DFT results

## Mg5ZnO6 [C2/m]
HSE06@PBE results
calculated largest energy gap near the Fermi level: 5.324 eV
calculated E_LUMO − E_HOMO: 5.324 eV

## orthorhombic In3AsSb2 [#44], V_Sb⁰ (site 2 of 2), in-plane biaxial strain of -0.75%, (100) orientation (pseudocubic {110}), 30-atom simulation cell
AM05 results
calculated largest energy gap near the Fermi level: 0.211 eV
calculated E_LUMO − E_HOMO: 0.000 eV

## rhombohedral FeBi2ScO6 [#146], Cl_O (site 1 of 2), x_Cl = 4.17%
HSEsol results
remark: not the ground state
calculated largest energy gap near the Fermi level: 1.500 eV
calculated E_LUMO − E_HOMO: 0.604 eV
total magnetic moment per cell: 19 μB
largest atomic spin magnetic moment: 3.890 μB

## hexagonal AlRhO3 [#194]
LAK results
calculated largest energy gap near the Fermi level: 2.439 eV
calculated E_LUMO − E_HOMO: 2.439 eV

## alpha-KHF2 [I4/mcm], Na substituting for K, 1 in 8
HSE06@PBE results
calculated largest energy gap near the Fermi level: 9.428 eV
calculated E_LUMO − E_HOMO: 9.428 eV

## triclinic ordered Ga0.5Al0.5As [#1], Si_Ga (site 2 of 2), 1/8 substitution
DFT (r2SCAN) results
calculated largest energy gap near the Fermi level: 1.424 eV
calculated E_LUMO − E_HOMO: 0.000 eV

## HfTi3O8 [Cm]
HSE03 results
calculated largest energy gap near the Fermi level: 3.586 eV
calculated E_LUMO − E_HOMO: 3.586 eV

## rhombohedral ZnMgSiGeO6 [#146], Cd_Mg, 1/4 substitution
DFT (r2SCAN) results
calculated largest energy gap near the Fermi level: 4.073 eV
calculated E_LUMO − E_HOMO: 4.073 eV

## Cs2MnTe2 [C2/c], Ag substituting for Mn, 1 in 6
DFT (PBE) results
calculated largest energy gap near the Fermi level: 1.530 eV
calculated E_LUMO − E_HOMO: 0.000 eV

## monoclinic ordered Hf0.5Zr0.5Br4 [#3], Br_i⁰, simulation box of 30 atoms
HSE06@PBE results
calculated largest energy gap near the Fermi level: 2.012 eV
calculated E_LUMO − E_HOMO: 1.408 eV
total magnetic moment per cell: 1 μB
largest atomic spin magnetic moment: 0.306 μB

## ScSi2TaO8 [I-4m2], Al substituting for Si (site 1 of 2), 25% Al
HSEsol results
calculated largest energy gap near the Fermi level: 4.205 eV
calculated E_LUMO − E_HOMO: 0.389 eV
total magnetic moment per cell: 0.998 μB
largest atomic spin magnetic moment: 0.192 μB

## triclinic Al3Ga3P5As [#1], V_Al⁰ (next to 1 As and 3 P), simulation box of 24 atoms
HSEsol results
calculated largest energy gap near the Fermi level: 1.128 eV
calculated E_LUMO − E_HOMO: 0.000 eV

## hexagonal aluminum monosulfide [#186], I_S (site 1 of 4), 1/24 substitution
hybrid DFT (HSE06) results
calculated largest energy gap near the Fermi level: 1.585 eV
calculated E_LUMO − E_HOMO: 0.000 eV
largest atomic spin magnetic moment: 0.025 μB

## α-hafnium nitride bromide, V_Br⁰, simulation box of 24 atoms
hybrid DFT (HSE06) results
calculated largest energy gap near the Fermi level: 2.026 eV
calculated E_LUMO − E_HOMO: 0.788 eV
total magnetic moment per cell: 1 μB
largest atomic spin magnetic moment: 0.166 μB

## vacancy-ordered double perovskite cesium hexachloroplumbate(IV) [#225]
PBE+D3(BJ) results
calculated largest energy gap near the Fermi level: 4.134 eV
calculated E_LUMO − E_HOMO: 0.859 eV

## monoclinic Si2GeN4 [#11], O_i⁰, simulation box of 28 atoms
DFT (r2SCAN) results
calculated largest energy gap near the Fermi level: 4.112 eV
calculated E_LUMO − E_HOMO: 4.112 eV

## zinc-blende ZnS [F-43m], Se substituting for S, 1 in 16
hybrid DFT (HSE06) results
calculated largest energy gap near the Fermi level: 3.300 eV
calculated E_LUMO − E_HOMO: 3.300 eV
experiment: undoped ZnS (sphalerite, F-43m): band gap = 3.6 eV (at Γ)

## β-manganese pyrovanadate [#12]
SCAN results
calculated largest energy gap near the Fermi level: 0.428 eV
calculated E_LUMO − E_HOMO: 0.428 eV
experiment: band gap = 1.75 eV (beta, monoclinic thortveitite-like, powder, UV-vis diffuse reflectance)

## GaAl2PAs2 [P3m1]
HSE06+D3(BJ) results
calculated largest energy gap near the Fermi level: 2.007 eV
calculated E_LUMO − E_HOMO: 2.007 eV

## trigonal GaScCu2O4 [#164], Cd_Cu, x_Cd = 12.5%
revPBE results
calculated largest energy gap near the Fermi level: 0.715 eV
calculated E_LUMO − E_HOMO: 0.000 eV

## hexagonal diamond silicon, N_Si, biaxial ε_∥ = -1.5% on (0001), 2.78% N
DFT (PBE) results
calculated largest energy gap near the Fermi level: 0.244 eV
calculated E_LUMO − E_HOMO: 0.000 eV
experiment: undoped Si (4-layer polytype, P63/mmc): band gap = 1.2 eV (optical transmission)

## trigonal TiSiC2 [#156], V_C⁰ (next to 3 Si and 1 Ti), simulation box of 36 atoms
DFT (PBEsol) results
remark: doubtful: the moment doesn't fit the electron count, so bands are partly filled on this k-mesh
calculated largest energy gap near the Fermi level: 0.427 eV
calculated E_LUMO − E_HOMO: 0.000 eV

## cubic NbTaK2O6 [#225], V_Nb⁰, simulation box of 40 atoms
rSCAN results
calculated largest energy gap near the Fermi level: 1.371 eV
calculated E_LUMO − E_HOMO: 0.000 eV
experiment: undoped KTa0.5Nb0.5O3 (alloy): band gap = 3.6 eV

## trigonal SbBN2 [#164]
PBE0 results
calculated largest energy gap near the Fermi level: 3.214 eV
calculated E_LUMO − E_HOMO: 3.214 eV